{"formula": "wurtzite-derived zinc silicon nitride", "case": "without spin polarization", "xc": "DFT-r2SCAN", "average volume per atom [Å³/atom]": 10}
{"formula": "Sn5S7", "sg": "C2/m", "xc": "r²SCAN+rVV10", "average volume per atom [Å³/atom]": 24}
{"formula": "HfNbAlC", "sg": "P-3m1", "xc": "DFT-r2SCAN", "average volume per atom [Å³/atom]": 16}
{"formula": "Y2ScGa3O9", "sg": "P63cm", "xc": "DFT-HSE06", "average volume per atom [Å³/atom]": 12}
{"formula": "HfZrTc2", "sg": "Fm-3m", "xc": "r²SCAN+rVV10", "average volume per atom [Å³/atom]": 17}
{"formula": "K2Sn2Se3", "sg": "I213", "xc": "r²SCAN+rVV10", "average volume per atom [Å³/atom]": 34}
{"formula": "Mg2ZnAs2", "sg": "P3m1", "xc": "r²SCAN+rVV10", "average volume per atom [Å³/atom]": 20}
{"formula": "AgAlSnTe4", "sg": "I-4", "xc": "HSE06+D3", "average volume per atom [Å³/atom]": 31}
{"formula": "HfGeSe", "sg": "P4/nmm", "xc": "DFT-r2SCAN", "average volume per atom [Å³/atom]": 19, "measured": "volume = 18.61 Å³/atom (diffraction)"}
{"formula": "La3Cu4", "sg": "Immm", "xc": "DFT-r2SCAN", "average volume per atom [Å³/atom]": 23}
{"formula": "Cu2CdGeTe3Se", "sg": "Cm", "xc": "DFT-HSE06", "average volume per atom [Å³/atom]": 27}
{"formula": "α-SnSe", "sg": "Pnma", "xc": "r²SCAN+rVV10", "average volume per atom [Å³/atom]": 27, "measured": "SnSe (Fm-3m): volume = 27.27 Å³/atom (diffraction)"}